1. Ti6SnBi2 (space group P-62m): PET-OMat-S (machine-learned potential) (remark: without LO-TO splitting) highest phonon wavenumber at q = 0 (without LO–TO splitting) 290 1/cm
2. orthorhombic ordered BeS$_{0.2}$Te$_{0.8}$ (space group Imm2, no. 44): DFT-PBEsol (remark: without LO-TO splitting) highest phonon wavenumber at q = 0 (without LO–TO splitting) 552 1/cm
3. Sn4SO7 (space group R3): MACE-MPA-0 (machine-learned potential) (remark: without LO-TO splitting) highest phonon wavenumber at q = 0 (without LO–TO splitting) 583 1/cm
4. trigonal NbS$_{5}$TeW$_{2}$ (space group P3m1, no. 156): GFN1-xTB (tight binding) (remark: without LO-TO splitting) highest phonon wavenumber at q = 0 (without LO–TO splitting) 426 1/cm
5. C5H10N2O6 (space group P21), at 2 GPa: r²SCAN+D3(BJ) (remark: without LO-TO splitting) highest phonon wavenumber at q = 0 (without LO–TO splitting) 3653 1/cm
6. tetragonal BaCu$_{2}$F$_{2}$S$_{2}$Sr (space group P4mm, no. 99): DFT (LDA) (remark: without LO-TO splitting) highest phonon wavenumber at q = 0 (without LO–TO splitting) 333 1/cm
7. Ru2CoPt4Al (space group P4/mmm): PET-OMat-S (machine-learned potential) (remark: not the ground state; without LO-TO splitting) highest phonon wavenumber at q = 0 (without LO–TO splitting) 258 1/cm
8. tetragonal Co$_{3}$Cu$_{2}$Ni (space group P4mm, no. 99): PET-OMat-S (machine-learned potential) (remark: without LO-TO splitting) highest phonon wavenumber at q = 0 (without LO–TO splitting) 267 1/cm
9. cubic AgFe$_{4}$Hf (space group F$\bar{4}$3m, no. 216): DFT-PBEsol (remark: without LO-TO splitting) highest phonon wavenumber at q = 0 (without LO–TO splitting) 322 1/cm
10. tetragonal ClCs$_{2}$N$_{3}$ (space group P4/mbm, no. 127): DFT-PBEsol (remark: without LO-TO splitting) highest phonon wavenumber at q = 0 (without LO–TO splitting) 2164 1/cm
11. trigonal CoMgO$_{6}$Zn$_{4}$ (space group P3, no. 143): SevenNet-l3i5 (machine-learned potential) (remark: without LO-TO splitting) highest phonon wavenumber at q = 0 (without LO–TO splitting) 502 1/cm
12. orthorhombic Pb$_{2}$U (space group Cmmm, no. 65): PET-OMat-S (machine-learned potential) (remark: without LO-TO splitting) highest phonon wavenumber at q = 0 (without LO–TO splitting) 110 1/cm
13. orthorhombic CdGe$_{2}$O$_{4}$Zn (space group Cmmm, no. 65): SevenNet-0 (machine-learned potential) (remark: without LO-TO splitting) highest phonon wavenumber at q = 0 (without LO–TO splitting) 501 1/cm
14. SiSn (space group P63mc), +3% biaxial strain in the (0001) plane, other dimensions held: DFT-r2SCAN (remark: without LO-TO splitting) highest phonon wavenumber at q = 0 (without LO–TO splitting) 330 1/cm
15. rhombohedral AlO$_{6}$Y$_{3}$ (space group R3, no. 146), at 6 GPa: DFT-PBEsol (remark: without LO-TO splitting) highest phonon wavenumber at q = 0 (without LO–TO splitting) 681 1/cm
16. tetragonal C$_{4}$H$_{8}$I$_{4}$Sn (space group P$\bar{4}$2$_{1}$c, no. 114), at 6 GPa: rVV10 (remark: without LO-TO splitting) highest phonon wavenumber at q = 0 (without LO–TO splitting) 3131 1/cm
17. trigonal Ag$_{2}$Ni (space group P$\bar{3}$m1, no. 164): SOGGA11 (remark: without LO-TO splitting) highest phonon wavenumber at q = 0 (without LO–TO splitting) 201 1/cm
18. cubic AlGaIrNi (space group F$\bar{4}$3m, no. 216): PET-OMat-S (machine-learned potential) (remark: without LO-TO splitting) highest phonon wavenumber at q = 0 (without LO–TO splitting) 290 1/cm
19. hexagonal ILiO$_{3}$ (space group P6$_{3}$, no. 173): DFT-PBEsol (remark: without LO-TO splitting) highest phonon wavenumber at q = 0 (without LO–TO splitting) 777 1/cm [lab value: highest zone-centre phonon 848 cm⁻¹ (single crystal, E1 polar mode, Raman)]
20. tetragonal As$_{2}$Ba$_{2}$OZn$_{2}$ (space group I4/mmm, no. 139): MACE-MPA-0 (machine-learned potential) (remark: without LO-TO splitting) highest phonon wavenumber at q = 0 (without LO–TO splitting) 288 1/cm
21. orthorhombic Co$_{2}$V (space group Immm, no. 71): DFT-PBEsol (remark: without LO-TO splitting) highest phonon wavenumber at q = 0 (without LO–TO splitting) 273 1/cm
22. tetragonal CaO$_{3}$Ti (space group I4/mcm, no. 140): DFT-HSE06 (remark: without LO-TO splitting) highest phonon wavenumber at q = 0 (without LO–TO splitting) 863 1/cm
23. tetragonal AgCu$_{2}$Pd (space group P4/mmm, no. 123): DFT-HSE06 (remark: without LO-TO splitting) highest phonon wavenumber at q = 0 (without LO–TO splitting) 212 1/cm
24. cubic FeMoTa$_{2}$ (space group Fm$\bar{3}$m, no. 225): MACE-MPA-0 (machine-learned potential) (remark: without LO-TO splitting) highest phonon wavenumber at q = 0 (without LO–TO splitting) 263 1/cm
25. BaRu2SiP (space group I4mm): DFT-HSE06 (remark: without LO-TO splitting) highest phonon wavenumber at q = 0 (without LO–TO splitting) 399 1/cm
26. tetragonal Bi$_{2}$GeTe$_{4}$ (space group I$\bar{4}$m2, no. 119): PET-OMAD-S (machine-learned potential) (remark: without LO-TO splitting) highest phonon wavenumber at q = 0 (without LO–TO splitting) 110 1/cm [lab value: Bi2GeTe4 (R-3m): highest zone-centre phonon 159.8 cm⁻¹ (single crystal, 4 K, Raman scattering)]
27. tetragonal Br$_{2}$Cl$_{4}$Cs$_{2}$Te (space group I4/mmm, no. 139): PET-OMAD-S (machine-learned potential) (remark: without LO-TO splitting) highest phonon wavenumber at q = 0 (without LO–TO splitting) 264 1/cm
28. Mg6SnSiNF (space group F-43m): PET-MAD-S 1.6 (machine-learned potential) (remark: without LO-TO splitting) highest phonon wavenumber at q = 0 (without LO–TO splitting) 548 1/cm
29. orthorhombic Cl$_{4}$InNa$_{2}$Tl (space group Imma, no. 74): PET-MAD-S 1.6 (machine-learned potential) (remark: without LO-TO splitting) highest phonon wavenumber at q = 0 (without LO–TO splitting) 177 1/cm
30. monoclinic S$_{2}$Se$_{2}$SnZr (space group C2/m, no. 12): optB88-vdW (remark: without LO-TO splitting) highest phonon wavenumber at q = 0 (without LO–TO splitting) 297 1/cm
31. tetragonal O$_{4}$TaY (space group P$\bar{4}$m2, no. 115), at 10 GPa: SevenNet-0 (machine-learned potential) (remark: without LO-TO splitting) highest phonon wavenumber at q = 0 (without LO–TO splitting) 716 1/cm [lab value: O4TaY (M fergusonite (monoclinic)) at ambient pressure: highest zone-centre phonon 825 cm⁻¹ (Raman-active modes only, Raman spectroscopy)]
32. tetragonal Bi$_{3}$CsMg$_{4}$ (space group P4/mmm, no. 123): PET-OMat-S (machine-learned potential) (remark: without LO-TO splitting) highest phonon wavenumber at q = 0 (without LO–TO splitting) 236 1/cm